Computed values

Compound  Symmetry  Functional  Theoretical VBM–CBM gap [eV]  observed
BiRuO$_{5}$  P2$_{1}$  r2SCAN+rVV10  0.5  -
TiMo2N4  Pnnm  r²SCAN  0.0  -
ZnMn$_{3}$Te$_{4}$  I$\bar{4}$2m  HSE06  2.6  -
CuV$_{8}$O$_{20}$  Pmm2  r²SCAN  0.0  -
Pb$_{2}$InGaTe$_{5}$  Cmc2$_{1}$  r2SCAN+rVV10  0.4  -
Ge$_{3}$As$_{6}$S  C2/m  r2SCAN+rVV10  1.0  -
Ni$_{2}$Pd$_{7}$Te  P$\bar{3}$  PBEsol  0.0  -
Zn$_{2}$MnSnO$_{6}$  P$\bar{3}$1c  r2SCAN+U+rVV10  2.0  -
Sc$_{3}$Zr$_{3}$Si$_{2}$P$_{4}$S$_{24}$Cl  P1  HSE06  2.2  -
BaCuCl$_{4}$  Cmc2$_{1}$  HSE06  2.4  -
alpha-TeO$_{2}$  P4$_{1}$2$_{1}$2  r²SCAN  3.4  band gap 3.58 eV (powder, 295 K, diffuse reflectance)
NaCuO$_{2}$  Fd$\bar{3}$m  r2SCAN+U  0.9  -
Sr$_{2}$Pb  Pnma  r²SCAN  0.4  -
Fe$_{2}$GeO$_{5}$  I4$_{1}$/amd  HSE06  2.6  -
LiIn4GeBi3  P-43m  r2SCAN+rVV10  0.0  -
CsCl-type LuPd  -  r²SCAN  0.0  -